| Crystal | Symmetry | Case | Method | Remark | Result | expt. |
|---|---|---|---|---|---|---|
| orthorhombic La5Si2Sb | #69 | neutral antimony on the silicon site (site 2 of 2), supercell of 32 atoms | r²SCAN | doubtful: the cells may differ in a second way, such as a distortion that only some of them made, so their differences needn't come from the stated change | near-Fermi-level density of states (DOS, window half-width ≈ 0.4 eV) 1.116 states/eV per atom | - |
| cubic CuRhIrSi | #216 | neutral silicon vacancy defect, supercell of 32 atoms | HSE | doubtful: the average over energy may be far from the value at the Fermi level itself, and can even change the other way | near-Fermi-level density of states (DOS, window half-width ≈ 0.4 eV) 0.388 states/eV per atom | - |
| wurtzite gallium monophosphide | #186 | tellurium substituting for gallium, sublattice concentration 1/18 | DD-PBE0 | doubtful | total spin moment per cell 1 Bohr magnetons | - |
| tetragonal Ga6PdBa | #123 | lithium substituting for palladium, sublattice concentration 1/4 | r2SCAN+SOC | - | energy of substitution 1.38 eV | - |
| monoclinic GaIrSr2O6 | #12 | - | GGA-PBEsol | - | magnetic moment 0.16 μB/atom | - |
| In2MnZnF6 | Fm-3m | - | mBEEF | - | largest atomic spin magnetic moment 4.638 Bohr magnetons | - |
| monoclinic CrTa2S5Se | #8 | bismuth substituting for selenium, sublattice concentration 1/4 | r2SCAN+D3(BJ) | - | near-Fermi-level density of states (DOS, window half-width ≈ 0.4 eV) 0.288 states/eV per atom; total spin moment per cell 7.01 Bohr magnetons; largest atomic spin magnetic moment 2.483 Bohr magnetons | - |
| wolframite-type gallium orthotantalate | - | silver substituting for tantalum, sublattice concentration 1/8 | r2SCAN+rVV10 | - | computed widest DOS gap near the Fermi level E_F 2.836 eV; computed HOMO-LUMO gap 1.103 eV | undoped GaTaO4 (P2/c): band gap 4.61 eV (powder, diffuse reflectance) |
| Hf2TiSnS8 | C2/m | sheet, 2 layers | HISS | - | conduction band minimum below the vacuum level 5.63 eV | - |
| ScNi2 | Fd-3m | Zn substituting for Ni, 25% Zn | GGA-PBEsol | - | near-Fermi-level density of states (DOS, window half-width ≈ 0.4 eV) 0.679 states/eV per atom | - |
| monoclinic SnAuPd3Sr2Ge3 | #8 | - | PET-OMAD-S (machine-learned potential) | - | enthalpy of formation -0.68 eV atom⁻¹ | - |
| ScCr6Ge6 | P6/mmm | (10-11) surface, 3.8 Å film | r²SCAN | doubtful: the cells may be in different spin or electronic states, so their differences needn't come from the stated change | surface energy per unit area 1.53 J m⁻² | - |
| rhombohedral nickel(IV) oxide | #166 | two-dimensional structure, number of layers: 1 | TASK | - | conduction band minimum below the vacuum level 6.87 eV | - |
| SnCu2Cl6 | - | gold substituting for copper in a sheet, sublattice concentration 1/8 | r2SCAN+D3(BJ)-ATM | - | ionisation energy 6.04 eV | - |
| tetragonal Ag2CaSi2 | #139 | neutral silver on the calcium site, supercell of 25 atoms | GGA-PBEsol | - | near-Fermi-level density of states (DOS, window half-width ≈ 0.4 eV) 0.328 states/eV per atom | - |
| monoclinic In7AsSb6 | #8 | tin substituting for indium (site 7 of 7), sublattice concentration 1/21 | PET-MAD-S 1.6 (machine-learned potential) | - | energy of substitution 0.49 eV | - |
| monoclinic Sn5Pd2La4 | #12 | yttrium substituting for lanthanum (15-fold site), sublattice concentration 1/12 | PET-MAD-S 1.6 (machine-learned potential) | - | energy of substitution 0.23 eV | - |
| monoclinic RuMoTa4C2N4 | #8 | - | GGA-PBEsol | - | enthalpy of formation -0.54 eV atom⁻¹ | - |
| tetragonal Ga2AuSe4 | #111 | neutral gallium interstitial, supercell of 28 atoms | r²SCAN | - | near-Fermi-level density of states (DOS, window half-width ≈ 0.4 eV) 0.239 states/eV per atom | - |
| orthorhombic GaPdMg | #62 | - | r²SCAN | - | enthalpy of formation -0.60 eV atom⁻¹ | - |
| rhombohedral titanium(IV) telluride | #166 | two-dimensional structure, number of layers: 1 | mBEEF | - | work function Φ 5.11 eV | TiTe2 (1T-CdI2 type, P-3m1): work function 5.5 eV ((001) face, very-low-energy electron diffraction) |
| MgLaPd | P-62m | (10-10) surface, 13.2 Å film | HISS | - | computed E_g 0.00 eV | - |
| monoclinic GaSn2CuO4(100) slab | #12 | 5.6 Å thick film | mBEEF | - | ionisation energy 4.82 eV | - |
| tetragonal Al3AsSb2 | #119 | - | r²SCAN | - | lattice parameter a 4.251 angstrom; c-axis lattice parameter 18.03 angstrom | - |
| BiIO4 | Pca21 | P substituting for O (site 2 of 4), 1 in 16 | DFT-LDA | doubtful: it includes the strain energy of another functional's geometry | energy of substitution 4.99 eV | - |
| rhombohedral OsBaF6 | #166 | - | HSE | - | computed E_g 2.18 eV | - |
| TaSnPt2Se8 | Pm | neutral Ta-on-Pt antisite (site 1 of 2), 24-atom cell | HSE03 | - | near-Fermi-level density of states (DOS, window half-width ≈ 0.4 eV) 0.253 states/eV per atom | - |
| tetragonal Nb3Si2 | #127 | zinc substituting for niobium (6-fold site), sublattice concentration 1/18 | GGA-PBEsol | - | near-Fermi-level density of states (DOS, window half-width ≈ 0.4 eV) 0.519 states/eV per atom | - |
| Pt3In | I4/mmm | - | GGA-PBEsol | - | near-Fermi-level density of states (DOS, window half-width ≈ 0.2 eV) 0.884 states/eV per atom; mean carrier speed at the Fermi energy 3.357 10⁵ m/s | - |
| monoclinic Ga2In2P3As | #6 | germanium substituting for indium (site 1 of 4), sublattice concentration 1/8 | HSE | doubtful: it includes the strain energy of another functional's geometry | energy of substitution 1.52 eV | - |
| MgZn2O3 | P-3m1 | (11-20) surface, 4.5 Å film | r²SCAN | - | ionisation energy 4.56 eV | - |
| monoclinic bismuth pyrotitanate | #12 | - | SevenNet-0 (machine-learned potential) | without LO-TO splitting | highest Γ-point phonon frequency 771 cm-1 | - |